At the DFT (PBEsol) level, the (11-20) surface of Cd3S2Se (P3m1) (6.4 Å film) shows a CBM depth below vacuum of 4.21 eV.
According to HSE06@PBE, zinc blende cadmium(II) telluride(110) surface (13.6 Å film) has an ionization energy of 5.60 eV. In the lab, it shows an ionisation energy of 5.8 eV ((110) face).
According to r²SCAN+D3(BJ), a sheet of ordered HfSe1.5S1.5 (No. 6) (1 layer) has a calculated min. direct gap of 0.682 eV.
According to SevenNet-0 (machine-learned potential), Ca1 Ge1 O2 Sn1 Sr5 (No. 38) has a V/N of 26.3 Å^3/atom.
At the optB86b-vdW level, chalcopyrite-type ZGP(110) surface (9.7 Å film) shows an ionization energy of 5.48 eV.
At the DFT (PBE) level, zinc germanium dinitride(10-10) surface (No. 166) (5.2 Å film) shows a vacuum work function of 5.28 eV.
At the DFT-LDA level, a substitutional Al impurity at the Si site (Al_Si) (next to 2 Co and 2 Ni) in cobalt nickel silicide Co3Ni2Si10 (No. 12) (10% Al) shows a mean density of states in a window of roughly ±0.4 eV centred on E_F of 0.294 states/eV per atom.
According to DFT (PBEsol), a neutral single vacancy (V_C) in lonsdaleite (carbon) (72-atom cell, from the pure elements) has an E_f of 6.49 eV. Experiment gives C (graphite, P63/mmc) a vacancy formation energy of 7 eV (experimental estimate).
According to DFT (PBEsol), ordered MgS0.5Se0.5 (No. 115) has an ε_∞ (isotropic average) of 4.436, a directionally averaged long-wavelength refractive index of 2.106 and an extraordinary minus ordinary refractive index of 0.002.
At the r²SCAN+rVV10 level, Ge1 Se1 Sn1 Te1 (No. 6) shows a V/N of 27.9 Å^3/atom.
According to DFT (PBEsol), Ge2 Ni5 Si1 Ti4 (No. 5) (remark: doubtful: the cell and its end members may not have kept one structure) has a mixing energy relative to Ti2GeSi3 and Ti2GeNi3 in the C2 structure of 38.74 meV atom⁻¹.
At the DFT (PBEsol) level, the (11-20) facet of barium strontium silicide Ba2SrSi6 (No. 164) (6.0 Å film) shows an average nearest-neighbor distance ⟨d_NN⟩ of 2.716 Å, a vertical distance between the film's topmost and bottommost nuclei of 4.664 Å and a shortest interatomic distance d_min of 2.360 Å.
At the r2SCAN meta-GGA level, a substitutional As impurity at the Ge site (As_Ge) in ordered Sn0.5Ge0.5 (No. 186) (1 in 18) (remark: doubtful) shows a substitution energy E_sub of 0.20 eV.
According to DFT (PBEsol), the (010) surface of Ga2AlSbAs2 (Imm2) (8.3 Å film) has an ionization energy of 4.82 eV.
At the AM05 level, LiMgPdSn-type VFeCoAl(110) surface (6.0 Å film) (remark: doubtful: it includes the strain energy of another functional's geometry) shows an E_surf of 2.79 J/m^2.
At the DFT (PBEsol) level, a neutral vacancy on the Ta sublattice (V_Ta) (site 1 of 2) in potassium lithium tantalum oxide KLiTa2O6 (No. 5) (30-atom cell) shows an average outward displacement of the defect's nearest neighbors of -0.030 Å and a maximum atomic displacement in the host lattice of 1.160 Å.